Computed values

[r²SCAN+D3(BJ)] Li2Sb in #159, Cu at the Li position (13-fold site), 1 in 36: calculated gap between filled and empty levels = 0.000 eV
[r2SCAN meta-GGA] GdCrO4 (gadolinium chromate(V)), (110) slab, about 10 Å thick, with S for the outermost O: magnetic moment = 1.33 μB/atom
[DFT (PBEsol)] Ag3In in #59: volume = 17.7 Å³/atom [experiment: Ag3In (Pm-3m): volume 17.79 Å³/atom (diffraction)]
[r2SCAN meta-GGA] KNa2LaI6 in #146: volume = 43.6 Å³/atom
[HSE06 hybrid DFT] Nb4Mo4O19N in #107: density of states within about 0.4 eV of the Fermi level = 0.181 states/eV per atom
[HSE06 hybrid DFT] Mg2ZnCoF8 in #2: magnetic moment = 0.25 μB/atom
[HISS] NiAs-type titanium monoselenide in #194, Re at the Ti position, 1 in 18: density of states within about 0.4 eV of the Fermi level = 0.399 states/eV per atom
[HSE06 hybrid DFT] Ru2PtGa3 in #123, Co at the Ru position, 1 in 8 (remark: doubtful): substitution energy = 0.94 eV
[HSE06 hybrid DFT] MgPt5Al2(100) surface in #139, 10.0 Å film: density of states within about 0.2 eV of the Fermi level = 0.309 states/eV per atom
[r2SCAN meta-GGA] Si5CGe4 in #82, vanadium at the Si position (next to 1 C), 1 in 15: lattice constant a = 8.375 Å, lattice constant c = 5.289 Å, mean distance from the doped site to its nearest neighbour = 2.008 Å, change in volume per atom = 0.455 %
[HSE06 hybrid DFT] V5Mo4Rh in P4/mmm: density of states within about 0.2 eV of the Fermi level = 0.478 states/eV per atom
[rev-vdW-DF2] MnP-type platinum silicide: density of states within about 0.4 eV of the Fermi level = 0.255 states/eV per atom
[r2SCAN meta-GGA] magnesium aluminate spinel in #227, Mo at the Al position, 1 in 16: net spin moment of the cell = 3 μB
[rev-vdW-DF2] Ca3Mg3In2 in #189, neutral Mg antisite on the In site, 24-atom cell, from the pure elements (remark: doubtful: it includes the strain energy of another functional's geometry): formation energy = 0.90 eV
[HSE06 hybrid DFT] Ti3PdNi2(101) surface in #123, 10.8 Å film (remark: doubtful: it includes the strain energy of another functional's geometry): surface energy = 1.83 J/m2
[DFT-LDA] ordered GeSe0.75Te0.25 in #11 (remark: doubtful: it relaxed to a cell whose proportions differ from the given one's by over 8%): calculated band gap = 0.14 eV